crystal	symmetry	functional	volume [Å³/atom]	experimental value
B2 potassium hydride	-	r2SCAN+rVV10	18.6	KH (Fm-3m): volume 23.15 Å³/atom (diffraction)
rhombohedral Ti₂AsTe₂	R3̄m, #166	rev-vdW-DF2	22.7	-
tetragonal Ca-Pd-Cd compound Ca₄PdCd₃	P4/mmm, #123	r2SCAN meta-GGA	26.1	-
rhombohedral LiCuH₂ (lithium copper hydride)	R3̄m, #166	r2SCAN meta-GGA	7.4	-
orthorhombic ScNiSi₂ (scandium nickel silicide)	Cmcm, #63	r2SCAN meta-GGA	14.7	-
rhombohedral Li₃BiBr₆ (lithium bismuth bromide)	R3, #146	r2SCAN meta-GGA	26.7	-
NaSbSe2	R-3m	r2SCAN meta-GGA	25.8	-
ThHgPb	P4/nmm	GGA-PBEsol	28.0	-
γ-glycine (aminoethanoic acid)	-	r2SCAN+D4	7.6	volume 7.79 Å³/atom (173 K, diffraction)
cubic Li-Rh-In compound Li₂RhIn	F4̄3m, #216	r2SCAN meta-GGA	15.4	-
cubic Cs₆OSe₂	Fm3̄m, #225	HSE06+D3	35.6	-
Ge3Ir2Te3	R-3	r2SCAN+D4	22.6	-
SrNbO3	P4/mbm	r2SCAN meta-GGA	13.1	SrNbO3 (Pnma): volume 13.07 Å³/atom (diffraction)
tetragonal Li₂AuVS₄ (lithium gold vanadium sulfide)	P4̄2m, #111	r2SCAN meta-GGA	25.3	-
monoclinic Swarts reagent (SbF₃)	C2/c, #15	HSE06+D3	18.3	SbF3 (Ama2): volume 16.76 Å³/atom (diffraction)
Rb2Mo3As3	P-6m2	r2SCAN+rVV10	26.0	-